DFT results

α-trisilicon tetranitride (#159); r²SCAN+D4; energy of formation -1.34 eV/atom; vs experimental value: formation enthalpy -1.227 eV/atom (powder, 298.15 K, fluorine combustion calorimetry)
1T-hafnium(IV) selenide; GW (G0W0 from PBE); calculated smallest direct gap 2.357 eV; vs experimental value: smallest direct gap 2.02 eV (1T, reflectivity)
tantalum vanadium niobium oxide (TaVNb2O10) (#8); r2SCAN meta-GGA; hole mass (harmonic mean over directions) 2.771 m_e
magnesium tin oxide (MgSn3O4) (#25); HSEsol; calculated band gap 0.84 eV